Within LDA, La- and Ta-codoped o-HfO₂ (Pca2₁), La at 6.25% and Ta at 6.25% of the cation sublattice (no applied stress, one SQS realization with cell contents Hf₂₈La₂Ta₂O₆₄) (remark: not checked against measurements) is found to have an a-axis lattice constant of 5.203 Å, a lattice parameter b of 5.017 Å and a cell parameter c of 5.033 Å.
wurtzite GaN with Gd on 16.7% of the cation sites ((0001) film at +1% biaxial strain, one quasi-random Ga40Gd8N48 cell) was studied in LDA (remark: not checked against measurements), where its a-axis lattice constant equals 3.295 Å and its cell parameter c equals 5.180 Å.
BeHfSi (P6₃/mmc) was studied in r²SCAN, where its cell parameter a equals 3.696 Å and its cell parameter along the c axis equals 7.103 Å.
Within HSE06, La- and Mo-codoped o-ZrO₂ (Pca2₁), La at 6.25% and Mo at 3.12% of the cation sublattice (no applied stress, one SQS realization with cell contents Zr₂₉La₂MoO₆₄) (remark: not checked against measurements) is found to have an a-axis lattice constant of 5.329 Å, a lattice parameter b of 5.102 Å and a cell parameter c of 5.123 Å.
Within PBEsol, vacancy-compensated Ca-doped Pca2₁ HfO₂, Ca on 3.12% of cation sites and vacancies on 1.56% of O sites ((111) film, +2% epitaxial strain, one Hf₃₁CaO₆₃ SQS supercell) (remark: not checked against measurements) is found to have an a-axis lattice constant of 5.278 Å, a lattice parameter b of 5.064 Å and a cell parameter c of 5.091 Å.
LuB₄ (lutetium tetraboride) (P4/mbm) was studied in r²SCAN, where its cell parameter a equals 7.015 Å and its cell parameter along the c axis equals 3.962 Å. As measured, it has a = 6.98 Å (tetragonal).
vacancy-compensated Er-doped Pca2₁ ZrO₂, Er on 6.25% of cation sites and vacancies on 1.56% of O sites ((001) film, -2% epitaxial strain, one Zr₃₀Er₂O₆₃ SQS supercell) was studied in PBEsol (remark: not checked against measurements), where its a-axis lattice constant equals 5.159 Å, its lattice parameter b equals 4.963 Å and its cell parameter c equals 5.170 Å.
Within r2SCAN+rVV10, vacancy-compensated Sr-doped Pca2₁ Hf₀.₅Zr₀.₅O₂, Sr on 6.25% of cation sites and vacancies on 3.12% of O sites ((111) film, +2% epitaxial strain, one Hf₁₅Zr₁₅Sr₂O₆₂ SQS supercell) (remark: not checked against measurements) is found to have an a-axis lattice constant of 5.308 Å, a lattice parameter b of 5.090 Å and a cell parameter c of 5.145 Å.
wz-AlN:Mg,Ti with 16.7% Mg and 16.7% Ti as percentages of all cation sites (no applied stress, one SQS realization with cell contents Al₃₂Mg₈Ti₈N₄₈) was studied in r2SCAN+rVV10 (remark: not checked against measurements), where its a-axis lattice constant equals 3.186 Å and its cell parameter c equals 5.005 Å.
Within LDA, Ruddlesden-Popper Ba3Hf2O7 (stress-free, space group I4/mmm, the ideal Ruddlesden-Popper cell's axes a ≤ b) (remark: this method missed its lab check) is found to have an a-axis lattice constant of 4.124 Å, a b of 4.124 Å, a unit-cell edge length c of 21.445 Å and a V/Z of 182.32 Å3.
Within PBEsol, wurtzite Zn₀.₆₇Mg₀.₃₃O doped with Zr (4.17% of cation sites), charge-compensated by cation vacancies (4.17% of cation sites) (no applied stress, one SQS realization with cell contents Zn₂₈Mg₁₆Zr₂O₄₈) (remark: not checked against measurements) is found to have an a-axis lattice constant of 3.294 Å and a cell parameter c of 5.031 Å.
Within r2SCAN+rVV10, layered hexagonal (held flat) Al0.75Sc0.25N with La on 8.33% of the cation sites (clamped to the wurtzite phase's (0001) plane at +1% biaxial strain, one quasi-random Al32Sc12La4N48 cell) (remark: not checked against measurements) is found to have an a-axis lattice constant of 3.325 Å and a cell parameter c of 4.635 Å.
BRuTa (Pmma) (a > c > b) was studied in r²SCAN, where its cell parameter a equals 10.821 Å, its b equals 3.182 Å and its cell parameter along the c axis equals 6.321 Å.
planar-constrained hexagonal h-Al₀.₆₇Sc₀.₃₃N doped with Hf on 12.5% of cation sites and charge-balanced by 4.17% cation vacancies (no applied stress, one SQS realization with cell contents Al₂₄Sc₁₆Hf₆N₄₈) was studied in r²SCAN (remark: not checked against measurements), where its a-axis lattice constant equals 3.496 Å and its cell parameter c equals 4.376 Å.
ZrAs2 (Pnma) (axes b < a < c) was studied in r²SCAN, where its cell parameter a equals 6.830 Å, its b equals 3.714 Å and its cell parameter along the c axis equals 9.088 Å. Measurements on it find a = 6.801, b = 3.689, c = 9.027 Å (diffraction, on the paper's own axes).
wurtzite AlN with Li on 2.08% of the cation sites and Ti on 4.17% of the cation sites (stress-free, one quasi-random Al45Ti2LiN48 cell) was studied in r2SCAN+rVV10 (remark: not checked against measurements), where its a-axis lattice constant equals 3.117 Å and its cell parameter c equals 4.971 Å.
polar o-Hf₀.₅Zr₀.₅O₂ with 3.12% of the cations replaced by Ti (no applied stress, one SQS realization with cell contents Zr₁₆Hf₁₅TiO₆₄) was studied in LDA (remark: not checked against measurements), where its a-axis lattice constant equals 5.192 Å, its lattice parameter b equals 4.987 Å and its cell parameter c equals 5.007 Å.
Within LDA, anatase TiO2 with 1 Be for Ti and 2 interstitial H in 16 formula units (lowest arrangement found, stress-free, space group P1, the ideal anatase cell's axes a ≤ b) (remark: not checked against measurements) is found to have an a-axis lattice constant of 3.733 Å, a b of 3.749 Å, a unit-cell edge length c of 9.479 Å, a V/Z of 33.17 Å3 and a maximum angular distortion of the unit cell from 90° of 0.4 degrees.
rutile TiO₂ with 2 Al_Ti and 1 V_O per 8-f.u. cell ((001) film commensurately strained to a RuO₂ substrate, minimum-energy configuration among those examined, Cm symmetry, ideal rutile axes ordered a ≤ b) was studied in r2SCAN+rVV10 (remark: not checked against measurements), where its a-axis lattice constant equals 4.467 Å, its b equals 4.467 Å, its unit-cell edge length c equals 2.985 Å, its V/Z equals 29.76 Å3 and its maximum angular distortion of the unit cell from 90° equals 1.7 degrees.
layered hexagonal (held flat) GaN with compensating vacancies on 2.08% of the cation sites and compensating vacancies on 2.08% of the N sites (Ga₄₇N₄₇ periodic cell, no epitaxial constraint, relaxed lattice) was studied in LDA, where its a-axis lattice constant equals 3.287 Å and its cell parameter c equals 4.652 Å.
boron-doped zinc blende AlN, 20.8 at.% on the cation sublattice (no applied stress, one SQS realization with cell contents Al₃₈B₁₀N₄₈) was studied in PBEsol (remark: not checked against measurements), where its a-axis lattice constant equals 4.224 Å.
polar orthorhombic (Pca21) Hf0.5Zr0.5O2 with Ho on 6.25% of the cation sites and compensating vacancies on 1.56% of the O sites (stress-free, one quasi-random Hf15Zr15Ho2O63 cell) was studied in LDA (remark: not checked against measurements), where its a-axis lattice constant equals 5.208 Å, its lattice parameter b equals 5.012 Å and its cell parameter c equals 5.041 Å.
the 180° domain wall on the (213̄0) plane in wurtzite Zn₀.₇₅₀Mg₀.₂₅₀O (stepped IDB* (a kink each 2½ cells), propagating through movement of those kinks, one randomly drawn configuration (216 sites)) was studied in r2SCAN+rVV10, where its monodomain lattice parameter a equals 3.235 Å and its lattice parameter c of a single domain equals 5.169 Å.
vacancy-compensated Gd-doped Pca2₁ Hf₀.₅Zr₀.₅O₂, Gd on 12.5% of cation sites and vacancies on 3.12% of O sites ((111) film, +2% epitaxial strain, one Hf₁₄Zr₁₄Gd₄O₆₂ SQS supercell) was studied in PBEsol (remark: not checked against measurements; the polar phase is strongly distorted), where its a-axis lattice constant equals 5.279 Å, its lattice parameter b equals 5.126 Å and its cell parameter c equals 5.153 Å.